Computed values

When FeS6F2 (P-1) (spins ferromagnetic) is calculated with r2SCAN+rVV10, the mean electron mass is 1.41 m_e. We ran r2SCAN+D3(BJ) on C7H9NO2S (P1) (remark: doubtful: the cell isn't fully relaxed) and found that its mean electron mass is 1.83 m_e. We ran PBEsol on ilmenite-type ZnGeO3 and found that its mean electron mass is 0.23 m_e. We ran mBJ+SOC on InAlTe2 (I-42d) and found that its mean electron mass is 0.43 m_e. Measurements on unstrained ZnO (P63mc) find an electron mass of 0.24 mₑ. When ZnO (+2.4% biaxial strain in (10-10), no Poisson relaxation) is calculated with HSE06, the mean electron mass is 0.23 m_e. When Rb2SrCaAsP (Pm) (uniaxial strain ∥ [100]: -1.5%) is calculated with TM, the mean electron mass is 0.25 m_e. We ran r2SCAN+D3(BJ) on Al6Se5S (P3m1) (pressure: 0.5 GPa) and found that its mean electron mass is 0.46 m_e. We ran r2SCAN+D3(BJ) on C6H4ClNO (P21) (at 1.5 GPa) (remark: doubtful) and found that its mean electron mass is 5.04 m_e.